When Ag3Ti2S6 (R-3, no. 148) is calculated with r2SCAN+rVV10, the formation energy is -0.70 eV per atom.

We ran r2SCAN+rVV10 on Pt3Rh6Se16 (P2/m, no. 10) and found that its shear modulus is 34 GPa and its Young's modulus is 89 GPa.

When BeGa2SiN4 (Pna21) is calculated with r²SCAN, the net magnetic moment is 0.00 μB per atom.

When the (11-23) surface of ordered CdSe0.2S0.8 (R3m, no. 160) is calculated with r2SCAN+rVV10, the surface energy is 0.66 J/m².

We ran r²SCAN on Ga12O17 (C2/m, no. 12) and found that its net magnetic moment is 0.00 μB per atom.

When Zr21Si6C6N22 (P-3m1, no. 164) is calculated with r²SCAN, the formation energy is -1.56 eV per atom.

We ran r²SCAN on the (100) surface of Li2GaRhTi2O8 (P43212, no. 96) (remark: with the H2O split) and found that its adsorption energy of H2O on a metal or metalloid ion is -1.22 eV and its adsorption energy of H2O on a metal or metalloid ion less that of NH3 is 0.44 eV.

We ran HSE06 on Ba5Nb2O9(O2) (C2/c, no. 15) and found that its calculated least direct gap is 4.23 eV and its calculated band gap with spin-orbit coupling is 4.22 eV.

When the (001) surface of BiCdO2Br (Amm2) is calculated with r2SCAN+D4 (remark: may be polar), the surface energy is 0.83 J/m².

When CaPt2Sn3 (Pn-3m, no. 224) is calculated with PBEsol, the shear modulus is 41 GPa and the Young's modulus is 107 GPa.

When the (01-12) surface of PdScO2 (R-3m) is calculated with r²SCAN, the surface energy is 0.88 J/m².

We ran r²SCAN on CaZn3Al2 (P6/mmm, no. 191) and found that its density is 4.51 g/cm³, its energy above competing phases is 92 meV/atom, its cohesive energy is 2.49 eV/atom and its states at Fermi level is 0.29 per eV per atom.

When Nb6I13F (Cc, no. 9) is calculated with r2SCAN+rVV10, the shear modulus is 10 GPa and the Young's modulus is 25 GPa.

When AgAlS2 (P-4m2, no. 115) is calculated with r2SCAN+rVV10, the calculated band gap is 2.07 eV. Experiment gives AgAlS2 (I-42d) a band gap of 3.19 eV (single crystal, 300 K, thermoreflectance).

We ran r²SCAN on BaBiO3 (P-3, no. 147) and found that its net magnetic moment is 0.00 μB per atom.

When Dy3NpO8 (I4/mmm, no. 139) is calculated with HSE06 (remark: 4f levels left out), the calculated band gap is 2.12 eV.

When MgAl2GeP4 (Pc) is calculated with r²SCAN, the shear modulus is 42 GPa and the Young's modulus is 107 GPa.

We ran r²SCAN on NbBi (I-4) and found that its density is 9.52 g/cm³, its energy above competing phases is 95 meV/atom, its cohesive energy is 4.32 eV/atom and its states at Fermi level is 0.47 per eV per atom.

When Ga3Si4S3 (P-3m1, no. 164) is calculated with optB86b-vdW, the calculated least direct gap is 0.56 eV and the calculated band gap with spin-orbit coupling is 0.55 eV.

When Ba2Sc5In3O2 (I4/mmm, no. 139) is calculated with r²SCAN, the surface energy of the lowest termination of the easiest face is 0.23 J/m² and the work function of the lowest termination of the easiest face is 1.76 eV.

When the (010) surface of NiIn3 (Cm) (no spin) is calculated with RPBE, the surface energy is 0.55 J/m².

When Zn2In2Se5 (P3m1, no. 156) is calculated with r2SCAN+U+rVV10, the net magnetic moment is 0.00 μB per atom.

When K2Sc12Ge3PS11 (C2, no. 5) is calculated with r²SCAN, the bulk modulus is 61 GPa.

We ran r²SCAN on LuO(OH) (Pnma, no. 62) (remark: with most of the surface rearranged) and found that its mean surface energy of the equilibrium shape is 0.53 J/m², its share of the equilibrium shape on its main form of face is 68 %, its flatness of the equilibrium shape is 1, its elongation of the equilibrium shape is 2.15, its sphericity of the equilibrium shape is 0.82 and its formation energy of a 5 nm particle is -2.710 eV per atom.